Simulation summary

AM05 gives intermetallic TiNbIn2 (P4/mmm, no. 123) a formation energy from the elements of -0.13 eV/atom.

HSE06 hybrid DFT gives Ge7Si (R3, no. 146) a density of states within about 0.4 eV of the Fermi energy of 0.117 states/eV per atom and a mixing energy relative to Si and Ge in the Ia-3 structure of 7.828 meV atom⁻¹.

GW (G0W0@PBE) gives half-Heusler GePtTi ((110) in-plane biaxial strain of +1.5%) a calculated minimum direct band gap of 2.028 eV.

MACE-MPA-0 (machine-learned potential) predicts that Lu6As2PSb3 (C2/m) has a G_VRH of 43.30 GPa, a Hill-averaged Young's modulus of 108.0 GPa, an isotropic Poisson ratio (VRH) of 0.247, a polycrystalline longitudinal elastic wave velocity vl of 3.829 km/s, a S-wave velocity of the polycrystalline material of 2.220 km/s and a Debye temperature (elastic) of 250.4 K.

PET-OMat-S (machine-learned potential) predicts that MgFe2O3 (magnesium iron oxide) (C2/m, no. 12) (under 3 GPa) (remark: not the ground state; doubtful) has a volume of 10.1 Å3/atom.

r2SCAN meta-GGA predicts that GeHf2O8Sn (Cmm2, no. 35) has a volume of 11.6 Å3/atom.

HSE06 hybrid DFT gives ScNbO4 (C2/m) a calculated minimum direct band gap of 5.407 eV. Measurements on ScNbO4 (monoclinic wolframite-type, P2/c) find a band gap of 4.8 eV (powder, UV-vis diffuse reflectance).

r2SCAN0 gives BrF6Rb (R-3m, no. 166) a calculated energy band gap of 6.08 eV.

optPBE-vdW gives Cd5Sn3Se8 (R-3m) (+3% biaxial strain in the (0001) plane) a volume of 26.4 Å3/atom.

HSE06+D3(BJ) gives SSeW (R3m, no. 160) (under 2 GPa) a calculated energy band gap of 1.33 eV. In experiments on SSeW (R3m), the optical gap is 1.77 eV (film, 1 layer, 295 K, micro-photoluminescence peak).

r2SCAN+D3(BJ) predicts that RbBa2TaO5 (rubidium barium tantalum oxide) (Immm, no. 71) ((010) in-plane biaxial strain of +0.8%) has a calculated minimum direct band gap of 3.744 eV.

HSE12s gives intermetallic TiIr2Ga (I4/mmm, no. 139) a volume of 14.1 Å3/atom.